crystal; symmetry; system; theory; remark; computed smallest valence-to-conduction band gap at the same k-point [eV]; experimental value
ε-indium monoselenide; P-6m2, no. 187; +1% equibiaxial strain in (0001); PBEsol+D3; doubtful: the gap is so narrow that the bands may be crossed or inverted; 0.056; unstrained InSe (P-6m2): band gap = 1.31 eV (4 K, near-band-edge photoluminescence peak)